La2CuS4 (P21/c): calculated and measured properties

Volume. Calculations give 21.88 Å³/atom with r2SCAN+rVV10 and 22.15 Å³/atom with r2SCAN. In the lab it is 21.90 Å³/atom (diffraction).